{"compound": "TaNb2Si2", "space_group": "#127", "method": "PBEsol", "cell volume per atom [Å³ per atom]": 15.5}
{"compound": "Cs4PbGe3Sb4", "space_group": "#8", "method": "r2SCAN", "cell volume per atom [Å³ per atom]": 38.4}
{"compound": "CaNi3PdGa6", "space_group": "#38", "method": "r2SCAN", "cell volume per atom [Å³ per atom]": 15.2}
{"compound": "stannite Cu2CdGeSe4", "space_group": "I-42m", "method": "MACE-MPA-0 (machine-learned potential)", "cell volume per atom [Å³ per atom]": 24.0}
{"compound": "NaCuZrTe3", "space_group": "#62", "method": "PBEsol", "cell volume per atom [Å³ per atom]": 26.4}
{"compound": "FeTi2Si2", "space_group": "P4/mbm", "method": "MACE-MPA-0 (machine-learned potential)", "cell volume per atom [Å³ per atom]": 13.9}
{"compound": "Rb2AgCoCl6", "space_group": "P-3m1", "method": "HSE06", "cell volume per atom [Å³ per atom]": 28.9}
{"compound": "RbAu3Se2", "space_group": "#164", "method": "PBEsol", "cell volume per atom [Å³ per atom]": 28.0, "experiment": "volume 28.17 Å³/atom (diffraction)"}
{"compound": "Pb3S2Te", "space_group": "#15", "method": "r2SCAN", "cell volume per atom [Å³ per atom]": 29.4}
{"compound": "cubic potassium fluorogermanate", "method": "r²SCAN+D3(BJ)", "cell volume per atom [Å³ per atom]": 14.7, "experiment": "K2GeF6 (P-3m1): volume 14.13 Å³/atom (diffraction)"}
{"compound": "PtTaNbS4Se2", "space_group": "#8", "method": "LDA", "cell volume per atom [Å³ per atom]": 18.8}
{"compound": "Cd4HgTeSSe3", "space_group": "#6", "method": "r2SCAN", "cell volume per atom [Å³ per atom]": 29.5}
{"compound": "BiYO3", "space_group": "#33", "method": "PBEsol", "cell volume per atom [Å³ per atom]": 15.1}
{"compound": "Cs2PdH6", "space_group": "#225", "method": "r2SCAN", "cell volume per atom [Å³ per atom]": 20.3}
{"compound": "Ag2SiSeTe2", "space_group": "#36", "method": "PBEsol", "cell volume per atom [Å³ per atom]": 27.3}
{"compound": "Ru4RhAl5", "space_group": "#83", "method": "PBEsol", "cell volume per atom [Å³ per atom]": 13.2}
{"compound": "BaNiSnGe2", "space_group": "#107", "method": "SevenNet-0 (machine-learned potential)", "cell volume per atom [Å³ per atom]": 22.5}
{"compound": "Lu4C3", "space_group": "#220", "method": "HSE06", "cell volume per atom [Å³ per atom]": 15.9}
{"compound": "WMoS2Te2", "space_group": "#10", "method": "r²SCAN+D3(BJ)", "cell volume per atom [Å³ per atom]": 21.5}
{"compound": "CaNi2Ga2", "space_group": "#69", "method": "PBEsol", "cell volume per atom [Å³ per atom]": 16.2}
{"compound": "Mn2CoS2O4", "space_group": "Cm", "method": "rVV10", "cell volume per atom [Å³ per atom]": 13.1}
{"compound": "Nb8Au", "space_group": "#139", "method": "PET-MAD-S 1.6 (machine-learned potential)", "cell volume per atom [Å³ per atom]": 18.1}
{"compound": "K4LiAg3Se4", "space_group": "#121", "method": "PET-MAD-S 1.6 (machine-learned potential)", "cell volume per atom [Å³ per atom]": 25.9}
{"compound": "InAt3", "space_group": "#12", "method": "rVV10", "cell volume per atom [Å³ per atom]": 43.0}
{"compound": "Na3GaH6", "space_group": "#225", "method": "PET-OMAD-S (machine-learned potential)", "cell volume per atom [Å³ per atom]": 11.7}
{"compound": "Mn4Co8Pb3Sb", "space_group": "Pm-3m", "method": "r2SCAN", "cell volume per atom [Å³ per atom]": 13.8}
{"compound": "Hf6PdSb", "space_group": "#200", "method": "r²SCAN-L", "cell volume per atom [Å³ per atom]": 20.7}
{"compound": "Ti2V6C4AsP3", "space_group": "#8", "method": "PBEsol", "cell volume per atom [Å³ per atom]": 11.3}
{"compound": "Nb3Co2RuSi3", "space_group": "Amm2", "method": "MACE-MPA-0 (machine-learned potential)", "cell volume per atom [Å³ per atom]": 13.9}
{"compound": "In5GaAl4P6Sb4", "space_group": "#8", "method": "PBEsol", "cell volume per atom [Å³ per atom]": 26.2}
{"compound": "K2AuI3Br2", "space_group": "#2", "method": "r2SCAN", "cell volume per atom [Å³ per atom]": 38.7}
{"compound": "Mg2Ge2SbAs3", "space_group": "#5", "method": "PBEsol", "cell volume per atom [Å³ per atom]": 26.1}